Compound; Symmetry; System; Functional; Calculated electronic band gap [eV]; expt.
Ba₆SnPbO₂; Fm3̄m; -; PBE0; 0.49; -
Ba₂SrTi₃O₉; Cmmm; uniaxial strain ∥ [100]: +2.4%; PBE; 1.62; -
Hf3Pt; P63/mmc; at 5 GPa; PBEsol; 0.00; -
Au₃Ag₂Cu₂Al₂; P3m1; at 3 gigapascals; PBEsol; 0.00; -
CdSn₂O₃; C2/m; -; r2SCAN+D3(BJ)-ATM; 1.45; -
WMoS₄; Pm; (001) plane strained biaxially by +0.5%; GW (G0W0 from PBE); 1.23; unstrained WMoS4 (alloy, P63/mmc): band gap 1.4 eV (photoluminescence at ambient conditions)
CsInP₂S₆; Imm2; -; GW (G0W0 from PBE); 2.71; -
Y₂CoTiO₆; Fm3̄m; -; rev-vdW-DF2+U; 0.00; -